Simulation summary

Ba5In4Te4S7 (Imm2, #44), geometry: r2SCAN-rVV10 by LC-ωPBE → theoretical lowest direct bandgap 6.60 eV [lab value: band gap 2.13 eV (optical absorption edge)]
Na2In2SiS6 (Cc, #9) by r2SCANh → theoretical lowest direct bandgap 3.51 eV [lab value: band gap 3.27 eV (monoclinic)]